First-principles data

Crystal  Space group  System  expt.  Functional  Result
Be₄ZnSe₅  I4̄m2, No. 119  -  -  HSE  theoretical Eg^dir 3.495 eV
BiTeF  P6₃mc, No. 186  -  -  HSE  theoretical Eg^dir 1.981 eV; harmonic average of the effective mass of holes over crystal directions 0.490 m₀
BaHBrCl  Pm, No. 6  -1% biaxial strain in the (001) plane  -  HSE  theoretical Eg^dir 6.405 eV
HgBe₅S₃Se₃  P3m1, No. 156  -  -  r²SCAN  theoretical Eg^dir 1.640 eV
CaBiO₃  R3, No. 146  -  -  HISS  theoretical Eg^dir 3.786 eV
CsRb₅Au₂Br₄  C2/m, No. 12  -1% biaxial strain in the (001) plane  -  evGW@r²SCAN  theoretical Eg^dir 6.016 eV
BiAsO₄ (bismuth orthoarsenate)  I4₁/a, No. 88  -  -  r²SCAN+rVV10  theoretical Eg^dir 3.696 eV
tetradymite-type Bi₂Te₂Se  -  +1.5% uniaxial strain along [1-100]  unstrained Bi2Te2Se (R-3m): band gap 0.3 eV  EV93  theoretical Eg^dir 0.538 eV
SrTe (strontium monotelluride)  P6₃/mmc, No. 194  +1.2% uniaxial strain along [11-20]  unstrained SrTe (Fm-3m): smallest direct gap 3.6 eV (optical spectroscopy)  evGW0@r²SCAN  theoretical Eg^dir 3.611 eV
Ga₂AlP₃  P6₃mc, No. 186  -  -  TASK  theoretical Eg^dir 2.588 eV
Mg₃BN₃ (magnesium boronitride)  P4/mmm, No. 123  -  -  r²SCAN0  theoretical Eg^dir 2.539 eV
Pb2ZnS3  Immm  -  -  HSE  theoretical Eg^dir 1.682 eV; harmonic average of the effective mass of holes over crystal directions 0.278 m₀
LaYO₄  P1, No. 1  +4.5% biaxial strain in the (010) plane, other dimensions held  -  GGA-PBEsol  theoretical Eg^dir 2.695 eV
Rb₂PdSe₂  Immm, No. 71  -  -  r²SCAN+D3(BJ)  theoretical Eg^dir 1.605 eV
2H-YCuO₂  P6₃/mmc, No. 194  -  -  M08-SO  theoretical Eg^dir 6.839 eV
Sr₂Ca₄TeSe₅  C2, No. 5  -  -  evGW0@r²SCAN  theoretical Eg^dir 4.341 eV
Al₃As₂Sb  I4̄m2, No. 119  -  -  HSE  theoretical Eg^dir 1.899 eV; harmonic average of the effective mass of holes over crystal directions 0.242 m₀; GH 39.85 GPa; VRH Young's modulus 99.77 GPa; elastic constant C11 126.9 GPa; elastic constant C12 24.50 GPa
Cd₄HgS₃Se₂  Imm2, No. 44  -  -  GGA-PBEsol  theoretical Eg^dir 0.388 eV
2H-Si₀.₅Ge₀.₅  -  at 1.5 GPa  -  HSE  theoretical Eg^dir 1.197 eV
NaTlCdS₂  C2/m, No. 12  -  -  GGA-PBEsol  theoretical Eg^dir 1.083 eV
Al₅PAsSb₃  Imm2, No. 44  at 1 GPa  -  evGW0@r²SCAN  theoretical Eg^dir 1.712 eV
SrPbTeO₆  P312, No. 149  -  -  B3LYP  theoretical Eg^dir 3.707 eV
Fr₅HF₄  I4/m, No. 87  -  -  DD-r²SCANH+SOC  theoretical Eg^dir 6.059 eV
InBr (indium monobromide)  Cmcm, No. 63  on the lattice of InI  unstrained InBr (Cmcm): smallest direct gap 2.33 eV (2 K, polarised reflection)  DD-RSH-CAM  theoretical Eg^dir 2.880 eV